CrBa₂O₄ (space group P2₁/c)
functional: HSE06 (on a learned potential's structures, which DFT didn't relax again where its forces were small, with any size correction from that potential's own relaxations, and in HSE06's lattice)
migration barrier for interstitial H along the easiest path, by HSE06: 0.462 eV

Fe₃Sb₂O₄Br₄ (space group Cmce)
functional: HSE06
calculated band gap: 2.69 eV

Pd₆KSe₂ (space group P4/mmm)
functional: r²SCAN
bulk modulus: 61 GPa

Sn₄RhBa(130) surface (space group Cmcm)
functional: RPBE
surface energy: 0.38 J/m²

Y3Zn11 (space group Immm)
functional: r²SCAN
formation energy: -0.38 eV per atom

SrCaLaBiO6 (space group Pc)
functional: r²SCAN
formation energy: -2.65 eV per atom

Heusler GaMnCo₂(331) surface
functional: r²SCAN
surface energy: 2.22 J/m²

SiS2 (space group P21/c)
functional: r2SCAN+rVV10
shear modulus: 12 GPa
Young's modulus: 30 GPa

zircon-type scandium orthophosphate (space group I4₁/amd), lithium in an interstitial position
functional: the study of a defect (r2SCAN, against HSE06's band edges, with one trapped carrier's self-interaction removed)
defect's formation energy in mid-gap, under the growth that favours it: 0.64 eV
interstitial's formation energy in mid-gap, from its element: -1.28 eV

chalcopyrite zinc tin arsenide
functional: QSGW with the vertex
band gap by QSGW with the vertex: 0.85 eV
least direct gap by QSGW with the vertex: 0.85 eV
measured: band gap 0.7 eV (polycrystal, thermal gap from Arrhenius slope of high-temperature conductivity), band gap 0.73 eV (chalcopyrite, 300 K)

Ag₂IF·H₂O (space group P2₁)
functional: r2SCAN+D4
shear modulus: 10 GPa
Young's modulus: 27 GPa

Fe₂Ge₃O₈ (space group C2/m)
functional: HSE06
largest atomic moment: 3.37 μB
magnetisation: 0.00 T
lead of parallel spins over the best other order: -2 meV per magnetic atom

TiHfCN(101̄4) surface (space group R3m)
functional: the study of adsorption in BEEF-vdW (on RPBE's structures)
spread of the adsorption energy of H over BEEF-vdW's ensemble: 0.11 eV
spread of the adsorption energy of OH over BEEF-vdW's ensemble: 0.34 eV
spread of the adsorption energy of H less that of OH over BEEF-vdW's ensemble: 0.40 eV

magnesium indium oxide (space group Imma)
functional: r2SCAN+rVV10
density: 6.07 g/cm³
energy above competing phases: 38 meV/atom
cohesive energy: 4.82 eV/atom

nickel(II) telluride (space group R3̄m)
functional: optB86b-vdW
volume: 21.0 Å³ per atom
measured: NiTe (P63/mmc): volume 18.15 Å³/atom (diffraction)

Hf3ZrN3 (space group I-43m)
functional: r²SCAN
shear modulus: 114 GPa
Young's modulus: 292 GPa